Formula, Symmetry, Case, measured, Method, Result
HfZrSi2O8, I-4m2, at 5 GPa, -, DFT-PBEsol, change in volume -2.100 %
CdSb, Pbca, +0.75% biaxial strain in the (001) plane, -, PBE+D3, "energy relative to the unstrained cell 0.739 meV/atom; mean in-plane stress, positive in tension 0.504 GPa"
platinum ditelluride, Fd-3m, -, "PtTe2 (layered 1T, P-3m1): band gap 0.5 eV (monolayer, scanning tunneling spectroscopy)", DFT-PBE, theoretical band gap 0.00 eV
Ba3SnTi2O9, P4/mmm, 4 GPa, -, PET-OMat-S (machine-learned potential), volume 13.3 Å³/atom
copper(II) oxide, -, two-dimensional structure, -, DFT (LDA), density of states within about 0.2 eV of the Fermi level 0.774 states/eV per atom; mean in-plane Young's modulus of the sheet 150.2 N/m
Hf2TaS2Se4, -, "two-dimensional structure, biaxial in-plane strain ε = -0.75%", -, DFT-PBEsol, "density of states within about 0.2 eV of the Fermi level 0.301 states/eV per atom; energy relative to the unstrained cell 1.302 meV/atom; mean in-plane stress, positive in tension -0.750 N/m"
Na2LiClBr2, P3m1, -, -, PET-OMat-S (machine-learned potential), volume 23.8 Å³/atom
TiWO5, I4mm, -, -, r2SCAN+D3(BJ), volume 17.2 Å³/atom
gray tin (elemental tin), -, +0.5% isotropic strain within the (111) plane, unstrained Sn (Fd-3m): volume 34.19 Å³/atom (diffraction), MACE-MPA-0 (machine-learned potential), volume 36.0 Å³/atom
In2PAs, P-4m2, -1.2% biaxial strain in the (001) plane, -, PET-MAD-S 1.6+D3(BJ) (machine-learned potential), "energy relative to the unstrained cell 1.772 meV/atom; mean in-plane stress, positive in tension -0.900 GPa"
ordered NiSi0.25Ge0.75, Pm, -, -, revTPSS, density of states within about 0.2 eV of the Fermi level 0.271 states/eV per atom
Fe5SbO8, C2, -, -, PBE+U, largest spin moment on one atom 4.280 μB